Computed values

* WSiO5 [#85]: r2SCAN meta-GGA net magnetic moment μ 0.00 μB per atom
* Ac2MgO4 [#139], Sr incorporated on the Ac sublattice: derived from HSE06, and from the study of a defect (r²SCAN, against HSE06's band edges, with one trapped carrier's self-interaction removed) depth of the dopant acceptor level from the nearest band edge 0.52 eV
* Bi10Se3 [#166], (0001) surface plane: r²SCAN+D4 work function Φ 4.06 eV
* Hg2SO3F4 [P21/c], (100) surface: r²SCAN+rVV10 semilocal EA 6.48 eV, E_vac − E_VBM (semilocal DFT) 8.36 eV
* Mg4ScHf3N8 [P-4m2]: r2SCAN meta-GGA formation energy -1.59 eV/atom
* PbBe3O4 [#190]: HSE06 hybrid DFT computed minimum vertical gap between the valence and conduction bands 4.48 eV
* Cd3Zn4Al4Se12 [P1]: r2SCAN meta-GGA V/N 25.2 Å^3/atom
* Ca3SiO5 [Cm]: an estimate of Ce³⁺'s light (r²SCAN+U ΔSCF and a learned potential's force constants) (remark: in a strongly distorted host) estimated ΔE_Stokes(Ce³⁺) 0.41 eV, predicted full width at half maximum of each of the two Ce³⁺ emission sub-bands at 300 K 263 meV